First-principles data

- Ba₂CaC₆O₆N₆ (R-3, no. 148): a hybrid's calculation of manganese's light (HSE06 ΔSCF on r²SCAN+U's structure, scaled to measurement) Mn²⁺ emission energy 2.06 eV
- Ba₂MgC₆O₆N₆ (R-3, no. 148): a hybrid's calculation of manganese's light (HSE06 ΔSCF on r²SCAN+U's structure, scaled to measurement) Mn²⁺ emission energy 2.02 eV
- grossular (Ca₃Al₂Si₃O₁₂), ion: Mn2+: a hybrid's calculation of manganese's light (HSE06 ΔSCF on r²SCAN+U's structure, scaled to measurement) Mn²⁺ emission energy 2.13 eV
- Mg₃NF₃ (Pm-3m, no. 221): a hybrid's calculation of manganese's light (HSE06 ΔSCF on r²SCAN+U's structure, scaled to measurement) Mn²⁺ emission energy 1.83 eV